Calculated properties

hybrid DFT (HSE06) run on SbO2(OH)·H2O [Pc] finished: calculated minimum direct energy gap = 4.42 eV
hybrid DFT (HSE06) run on La2(CN2)3 [C2/m] finished: calculated minimum direct energy gap = 3.85 eV, calculated fundamental gap including spin–orbit effects = 3.83 eV, ρ = 4.01 g cm⁻³, decomposition energy ΔE_d (compound minus competing phases) = -297 meV per atom
hybrid DFT (HSE06) run on HgMo2Te4 [R-3m] finished: calculated minimum direct energy gap = 1.48 eV
hybrid DFT (HSE06) run on NaTaW3O12 [C2/c] finished: calculated minimum direct energy gap = 4.66 eV, ρ = 5.73 g cm⁻³, decomposition energy ΔE_d (compound minus competing phases) = 15 meV per atom
r²SCAN+U run on CoMnSiO4 [Pnma] finished: calculated minimum direct energy gap = 2.79 eV
hybrid DFT (HSE06) run on Ag3VTe4 [P-43m] finished: calculated minimum direct energy gap = 1.38 eV
hybrid DFT (HSE06) run on LiPb3SiSe4Cl3 [P63] finished: calculated minimum direct energy gap = 3.11 eV, ρ = 5.41 g cm⁻³, decomposition energy ΔE_d (compound minus competing phases) = 14 meV per atom
hybrid DFT (HSE06) run on HgCd2ZnO4 [I-4] finished: calculated minimum direct energy gap = 0.63 eV, calculated fundamental gap including spin–orbit effects = 0.59 eV
hybrid DFT (HSE06) run on MgAl6As4Se4 [I-42m] finished: calculated minimum direct energy gap = 2.53 eV
HSE06+D3 run on Mg2ScAl5Te5S6 [R-3m] finished: calculated minimum direct energy gap = 3.14 eV, calculated fundamental gap including spin–orbit effects = 2.68 eV, ρ = 3.78 g cm⁻³, decomposition energy ΔE_d (compound minus competing phases) = 42 meV per atom
hybrid DFT (HSE06) run on langasite-type strontium tantalum gallium silicate finished: calculated minimum direct energy gap = 5.90 eV, ρ = 5.08 g cm⁻³, decomposition energy ΔE_d (compound minus competing phases) = -14 meV per atom [experiment: density = 5.12 g/cm³ (langasite type, single crystal, 298 K)]
hybrid DFT (HSE06) run on SrCa(O2)2 [P4/mmm] finished: calculated minimum direct energy gap = 4.80 eV, calculated fundamental gap including spin–orbit effects = 4.78 eV
r²SCANh run on Be13C5N2 [P4/mmm] finished: calculated minimum direct energy gap = 2.52 eV, ρ = 2.36 g cm⁻³, decomposition energy ΔE_d (compound minus competing phases) = 39 meV per atom
hybrid DFT (HSE06) run on ditantalum pentoxide (Ta2O5) [Cm] finished: calculated minimum direct energy gap = 4.39 eV [experiment: Ta2O5 (Amm2): band gap = 4.0 eV (powder, diffuse reflectance)]
hybrid DFT (HSE06) run on Mg3Ga8Al2Sn3P16 [P23] finished: calculated minimum direct energy gap = 2.30 eV, calculated fundamental gap including spin–orbit effects = 2.27 eV
hybrid DFT (HSE06) run on CsZr2N3 [I4/mmm] finished: calculated minimum direct energy gap = 1.90 eV, calculated fundamental gap including spin–orbit effects = 1.85 eV